Computed values

Calculations on Sr2SnO4 [Cmce] with DD-r2SCANH yield a calculated widest band gap in the vicinity of the Fermi level of 6.053 eV and a calculated occupied-unoccupied gap of 6.053 eV. As measured, it has an optical gap of 4.6 eV (roughly, at an unstated temperature, by optical absorption).

Calculations on Hg2Zn4SeTe5 [P3m1] with mTASK yield a calculated widest band gap in the vicinity of the Fermi level of 0.612 eV and a calculated occupied-unoccupied gap of 0.612 eV.

Calculations on AgCu2BiF8 [I422] with DFT-PBEsol yield a calculated widest band gap in the vicinity of the Fermi level of 2.325 eV and a calculated occupied-unoccupied gap of 0.503 eV.

Calculations on orthorhombic LaTaO4 with AM05 yield a calculated widest band gap in the vicinity of the Fermi level of 3.444 eV and a calculated occupied-unoccupied gap of 3.444 eV.